Simulation summary

PBEsol predicts that Ta4Pt in Fmmm has a volume of 17.1 Å³/atom. PBEsol gives trigonal lithium aluminum telluride (LiAlTe₂) in P-3m1 an elastic Debye temperature of 246.8 K. PBEsol gives tetragonal SrBe₂As₂ in I4/mmm a lowest optical phonon at the zone centre (negative if imaginary) of 91.91 cm⁻¹. PBEsol gives In2GaAlAs4 in P3m1 (remark: without LO-TO splitting) a top optical phonon of 351 cm-1. PET-MAD-S 1.6 (machine-learned potential) gives CaMg2In2N4 in Cm a lowest optical phonon at the zone centre (negative if imaginary) of 75.75 cm⁻¹. HSE06 predicts that tetragonal Cs₂RhClBr₅ in I4mm has a largest spin moment on one atom of 0.721 μB. r2SCAN predicts that tetragonal InGa₄P₃As₂ in I-4m2 has a volume of 22.2 Å³/atom. HSE06 gives rhombohedral Ta₂CoAl₃ in R-3m a bulk modulus of 188 GPa. LDA gives tetragonal Ir₃PtGe₄ in P4/mmm a density of states within about 0.2 eV of the Fermi level of 0.669 states/eV per atom. HSE06+BSE gives monoclinic BaSrScNbO₆ in Cm a binding energy of the lowest direct exciton of 0.560 eV and a refractive index at 589 nm with excitons of 2.306. rVV10 gives rhombohedral SnTi₂Se₆ in R-3 an energy of formation of -0.76 eV/atom. PBEsol gives rhombohedral Be₂Zn₂Se₃Te in R3m a mean electron mass of 0.15 m_e. r²SCAN+SOC predicts that Al5Sb3Se3 in Pmm2 has an energy of formation of -0.56 eV/atom. AM05 gives tetragonal Hg₂SnGeAs₄ in I-42m an energy of formation of 0.03 eV/atom. HSE06 predicts that orthorhombic TiIrRhPt in Pmmm (-1.5% uniaxial deformation along [100]) (remark: without LO-TO splitting) has a top optical phonon of 239 cm-1. LAK gives hexagonal yttrium sulfide fluoride (YSF) in P-6m2 a computed band gap of 2.50 eV. HSE06 predicts that Mg2CoCu3 in R-3m has an energy of formation of 0.15 eV/atom. vdW-DF2 gives rhombohedral cesium iodate (CsIO₃) in R3m a volume of 21.9 Å³/atom. Measurements on it find a volume of 20.37 Å³/atom (296 K, diffraction). PBEsol gives trigonal Cd₅HgSe₄Te₂ in P3m1 a bulk modulus of 47 GPa. SOGGA gives trigonal Mg₂LuAs₂ in P-3m1 (at the lattice parameters of Mg₂LaAs₂) a computed band gap of 0.00 eV. HSE06 predicts that trigonal K₂AgIrCl₆ in P-3m1 (-0.5% uniaxial deformation along [1-100]) has a lowest optical phonon at the zone centre (negative if imaginary) of -37.22 cm⁻¹. HSE06 predicts that orthorhombic K₃AuO₂ in Ibam (at the lattice parameters of K₃AgO₂) has a computed smallest direct gap of 3.357 eV. HSE06 gives tetragonal Hg₂ZnSeTe₂ in I-4m2 a computed smallest direct gap of 0.452 eV and a hole mass (harmonic mean over directions) of 0.095 m_e. r2SCAN gives orthorhombic Ti₃NiN in Cmcm (remark: without LO-TO splitting) a top optical phonon of 572 cm-1.